Computed values

| crystal | symmetry | system | method | remark | result | observed |
|---|---|---|---|---|---|---|
| ordered AlSb0.2As0.8 | R3m, rhombohedral | - | DFT-PBEsol | - | mean electron effective mass 0.32 m_e | - |
| WO3 | P4/nmm | - | DFT-PBEsol | without LO-TO splitting | highest zone-center phonon frequency 1035 cm-1 | - |
| MnIrSi | Pnma, orthorhombic | - | DFT-PBEsol | - | formation energy -0.52 eV/atom | - |
| WMoGeSi3 | Amm2, orthorhombic | +3% [100] uniaxial strain | MACE-MPA-0 (machine-learned potential) | - | volume 14.2 Å³/atom | - |
| YLuAl2O6 | P-3m1, trigonal | - | DFT (LDA) | - | mean electron effective mass 0.38 m_e | - |
| ordered In0.5Ga0.5S | P63mc, hexagonal | under biaxial strain of -1.5% in the (0001) plane | r2SCAN+D3(BJ) | - | strain normal to the (0001) plane 0.978 % | - |
| potassium hexafluorosilicate | Fm-3m, cubic | +1% equibiaxial strain in (111), other strain components zero | DFT-PBE | - | calculated smallest direct gap 8.048 eV | unstrained K2SiF6 (Fm-3m): optical gap 9.6 eV (powder, 7.3 K, exciton peak in synchrotron VUV luminescence excitation spectrum) |
| InSc5GaN7 | Cm, monoclinic | - | PET-OMat-S+D3(BJ) (machine-learned potential) | without LO-TO splitting | highest zone-center phonon frequency 644 cm-1 | - |